Simulation summary

* ScMg3 (space group Pm-3m, no. 221): PET-OMat-S (machine-learned potential) volume 23.0 Å³ per atom
* LiBiZr2Se6 (space group Pmm2, no. 25): PBEsol volume 28.5 Å³ per atom
* LaAlSi (space group I41md, no. 109), +2% isotropic strain within the (001) plane: PBEsol+D3(BJ) volume 22.1 Å³ per atom
* CsLuC2O6 (space group C2/c, no. 15), -1% [100] uniaxial strain: PET-OMat-S (machine-learned potential) volume 15.8 Å³ per atom
* tetragonal Pt2Si, +0.8% isotropic strain within the (110) plane: PBE volume 16.0 Å³ per atom [expt.: unstrained Pt2Si (I4/mmm): volume = 15.49 Å³/atom (diffraction)]
* Mo3InTe3 (space group P63/m), +2% uniaxial strain along [11-20]: LDA volume 24.5 Å³ per atom
* ScLuAl2O6 (space group I-42m, no. 121): LDA volume 9.2 Å³ per atom
* LaYLu2O6 (space group R32, no. 155): SevenNet-0 (machine-learned potential) volume 14.5 Å³ per atom
* TiSi (space group Cmmm, no. 65): LAK volume 14.7 Å³ per atom
* Ni4Cd3Si3 (space group Pm): SevenNet-l3i5 (machine-learned potential) volume 15.1 Å³ per atom
* SiC (space group Pmm2, no. 25): r²SCAN volume 10.7 Å³ per atom [expt.: SiC (R3m): volume = 10.33 Å³/atom (diffraction)]
* cubic GeSe: AM05 volume 21.6 Å³ per atom [expt.: GeSe (Pnma): volume = 22.57 Å³/atom (diffraction)]
* RhNiAl2 (space group P4/mmm, no. 123): SevenNet-0 (machine-learned potential) volume 13.0 Å³ per atom
* Pt3PdGeSi3 (space group Pm, no. 6), pressurized to 16 GPa: PET-OMat-S (machine-learned potential) volume 14.4 Å³ per atom
* AlB2As2P (space group P3m1): PBEsol volume 15.6 Å³ per atom
* tetragonal HfO2, +1.5% isotropic strain within the (001) plane: PBE volume 11.6 Å³ per atom [expt.: unstrained HfO2 (P21/c): volume = 11.53 Å³/atom (diffraction)]
* Pb2Si3C3Sn2 (space group R3m, no. 160): rev-vdW-DF2 volume 19.1 Å³ per atom
* Pd3Cu (space group Cmmm), -1.6% biaxial strain in the (001) plane: PBE volume 14.4 Å³ per atom
* BaFeHfO4 (space group I4mm, no. 107): PBEsol volume 13.1 Å³ per atom
* Cu2GaAlO4 (space group P-3m1, no. 164), +3.6% isotropic strain within the (10-10) plane: LDA+U volume 10.7 Å³ per atom
* HfAs (space group Fm-3m): PET-OMAD-S (machine-learned potential) volume 19.2 Å³ per atom
* Sr2TiZrO6 (space group P4/mcc, no. 124): PBEsol volume 12.7 Å³ per atom
* TaSiC2 (space group P63mc), at 5 GPa: PET-OMAD-S (machine-learned potential) volume 11.9 Å³ per atom
* Sr2AgTlO4 (space group P4/mmm, no. 123): AM05 volume 19.2 Å³ per atom
* Mg4SSeTe2 (space group Pm, no. 6), 62% unlike-species pairs, Pm ordering: PBEsol volume 28.5 Å³ per atom
* ZrTaC2 (space group R-3m): PBE volume 12.0 Å³ per atom
* Ba2SrTi3O9 (space group P4mm), +0.8% biaxial strain in the (001) plane: rigid-ion Morse (force field) (remark: doubtful) volume 12.7 Å³ per atom
* Fe2GaN3 (space group Imm2, no. 44), +1.2% isotropic strain within the (100) plane: PBEsol volume 10.2 Å³ per atom
* antifluorite Na2S: PBEsol volume 22.9 Å³ per atom [expt.: volume = 23.39 Å³/atom (diffraction)]
* ReMoSSe3 (space group P3m1, no. 156): PBE+D3(BJ) volume 18.6 Å³ per atom
* Zn3S2Se (space group P3m1), -1.5% biaxial strain in the (0001) plane: PET-MAD-S 1.6 (machine-learned potential) volume 20.2 Å³ per atom
* InFeO3 (space group P63/mmc, no. 194), -3% isotropic strain within the (0001) plane: PET-OMat-S (machine-learned potential) volume 11.9 Å³ per atom [expt.: unstrained InFeO3 (P63/mmc): volume = 11.67 Å³/atom (296 K, diffraction)]